Simulation summary

compound & space group & system & theory & remark & result & experiment \\
\hline
Ti$_{2}$CdCl$_{4}$ & C2/m, No. 12 & external pressure of 2 GPa & r2SCAN+rVV10 & without LO-TO splitting & highest Γ-point phonon frequency 397 cm⁻¹ & - \\
AlRh2Si & P4/mmm & - & PBEsol & - & C13 168.4 GPa; C33 288.7 GPa; C44 77.61 GPa; direction-averaged Drude plasma frequency 5.715 eV; ab-plane unscreened plasma frequency 5.029 eV; ω$_{p}$ ∥ c 6.886 eV & - \\
Cu$_{5}$In & P$\bar{6}$2m, No. 189 & - & r2SCAN & - & formation energy from the elements 0.02 eV/atom & - \\
YTaN$_{2}$O & Fmm2, No. 42 & in the LaTaN$_{2}$O lattice & B3PW91 & - & calculated band gap 2.61 eV & unstrained YTaN2O (alloy, Pnma): band gap 2.1 eV (diffuse reflectance) \\
Mg3HgSe4 & R-3m & - & MACE-MPA-0 (machine-learned potential) & - & formation energy from the elements -0.91 eV/atom & - \\
BaCu4As2 & Cmmm & +2.4% biaxial strain in the (100) plane & r2SCAN+SOC & - & density of electronic states g(E) within roughly 0.2 eV on either side of the Fermi level 0.351 states/eV per atom & - \\
MnAgZnIn & P4mm, No. 99 & -0.75% strain applied along the [110] axis & r2SCAN & without LO-TO splitting & highest Γ-point phonon frequency 195 cm⁻¹ & - \\
Hf$_{2}$TiAlC$_{4}$ & Pmmm, No. 47 & - & SevenNet-l3i5 (machine-learned potential) & without LO-TO splitting & highest Γ-point phonon frequency 748 cm⁻¹ & - \\
GaCl$_{2}$I & C2/m, No. 12 & external pressure of 1.5 GPa & HSE06+D3 & - & longest I–neighbour distance in the first coordination sphere 2.456 Å; relative volume change -16.93 % & - \\
PbMnF$_{6}$ & R$\bar{3}$m, No. 166 & - & PET-OMat-S (machine-learned potential) & - & mean atomic volume 13.5 Å^3/atom & - \\
Hf4InGaN2 & P-6m2 & - & HSE06 & - & wavenumber of the lowest-lying optical phonon at the Brillouin zone centre (negative if imaginary) 55.97 cm⁻¹ & - \\
PbLaAuSeTe2 & Cmcm & - & HSE06 & - & D$_{calc}$ 8.175 g/cc; mean nearest-neighbour distance 2.871 Å; lattice parameter along the a axis 4.380 Å; length of lattice vector b 14.74 Å; lattice parameter c 11.04 Å; average Au-site bond length (4 nearest neighbors) 2.742 Å & - \\
TlCdPCl$_{6}$ & P312, No. 149 & - & PBEsol & - & C13 15.05 GPa; C33 20.20 GPa; C44 8.34 GPa; Poisson's ratio (Voigt–Reuss–Hill average) 0.358; longitudinal wave velocity of the polycrystalline aggregate 2.814 km/s; isotropic aggregate V$_{S}$ 1.324 km/s & - \\
Pb$_{2}$BiInS$_{5}$ & Cmc2$_{1}$, No. 36 & in the Ba$_{2}$BiInS$_{5}$ lattice & HSE06 & - & calculated minimum direct band gap 2.200 eV & - \\
B2PAs & I-42d & - & PBEsol & - & shear modulus (VRH average) 144.9 GPa; VRH-averaged elastic modulus E 331.6 GPa; C11 310.6 GPa; C12 76.63 GPa; C13 78.08 GPa & - \\
TiCuAl6 & Fm-3m & - & HSE06 & - & bulk modulus 107 GPa & - \\